crystal	space group	experimental value	theory	Hill-averaged shear modulus GH [GPa]	Young's modulus E in the Hill approximation [GPa]	elastic stiffness constant C11 [GPa]	elastic stiffness constant C12 [GPa]	elastic stiffness constant C44 [GPa]	νH
α-CsCl	Pm-3m	shear modulus 10 GPa, Young's modulus 25 GPa (cubic, 293 K, polycrystal average from single-crystal data), C11 36.64 GPa (single crystal, 298 K), C12 9.2 GPa (cesium chloride), C44 8.07 GPa (cubic, single crystal, 298 K), Poisson's ratio 0.264 (isotropic value compiled from measured elastic data)	LDA	14.18	35.74	44.48	15.07	13.84	0.261